Q: What does r2SCAN-L give for CO2-III [Cmce]?
A: The mh* (harmonic average over directions) is 3.387 mₑ.

Task: estimate the WC result for rhombohedral RbLaS₂ [R-3m, #166].
Answer: mh* (harmonic average over directions) 0.761 mₑ

Task: estimate the r2SCAN+D3(BJ) result for monoclinic C₈H₈N₂S₂ [C2/c, #15] (external pressure of 3 GPa) (remark: doubtful).
Answer: mh* (harmonic average over directions) 1.530 mₑ

Task: estimate the DFT-r2SCAN result for wurtzite-stannite copper zinc germanium sulfide [Pmn2₁, #31] (+0.8% [010] uniaxial strain).
Answer: mh* (harmonic average over directions) 0.528 mₑ, ΔE vs. the undeformed cell 0.270 meV/atom and σ_uniaxial (tensile > 0) 0.821 GPa

Task: estimate the DFT-r2SCAN result for orthorhombic SrZnGeSe₄ [Ama2, #40].
Answer: mh* (harmonic average over directions) 0.803 mₑ

Task: estimate the r2SCAN+D3(BJ) result for tetragonal cesium lead bromide (-2% [001] uniaxial strain).
Answer: mh* (harmonic average over directions) 0.219 mₑ
In experiments on unstrained CsPbBr3 (Pnma), the hole mass is 0.26 m_e (angle-resolved photoelectron spectroscopy).

Task: estimate the DFT-r2SCAN result for CaCdPH [P63mc].
Answer: mh* (harmonic average over directions) 0.651 mₑ

Task: estimate the HLE16 result for triclinic H₃CdSBr₃ [P1, #1] (remark: doubtful).
Answer: mh* (harmonic average over directions) 2.194 mₑ

Q: What does GLLB-SC give for demicheleite-(Br) (bismuth sulfobromide) (+1.2% (010) biaxial strain)?
A: The mh* (harmonic average over directions) is 0.997 mₑ.

Task: estimate the OFR2 result for orthorhombic tin selenide [Pnma, #62] (+3.38% [010]/[001] shear strain).
Answer: mh* (harmonic average over directions) 0.317 mₑ
Measurements on unstrained SnSe (orthorhombic, Pnma) find a hole mass of 0.15 m_e (density-of-states).

Task: estimate the mBJ result for orthorhombic Ba₃SrGe₂O₈ [Amm2, #38] (+1.5% [100]/[010] shear strain) (remark: doubtful).
Answer: mh* (harmonic average over directions) 2.144 mₑ

Q: What does DFT-r2SCAN give for hexagonal CsIrS₂ [P6₃/mmc, #194]?
A: The mh* (harmonic average over directions) is 0.843 mₑ, the GH is 43.22 GPa, the Young's modulus (Voigt–Reuss–Hill average) is 109.0 GPa, the elastic stiffness constant C11 is 164.9 GPa and the elastic stiffness constant C12 is 57.56 GPa.

Q: What does TASK give for orthorhombic ScInTe₃ [Cmc2₁, #36]?
A: The mh* (harmonic average over directions) is 0.528 mₑ.

Q: What does GAM give for MgGeTl2In2O8 [Cm]?
A: The mh* (harmonic average over directions) is 1.195 mₑ.

Task: estimate the TASK result for tetragonal Cs₂AuH₅ [I4mm, #107] (remark: doubtful).
Answer: mh* (harmonic average over directions) 2.120 mₑ

Task: estimate the DFT-r2SCAN result for rhombohedral cadmium cyanamide [R-3m, #166] (-0.8% (0001) biaxial strain) (remark: doubtful).
Answer: mh* (harmonic average over directions) 0.846 mₑ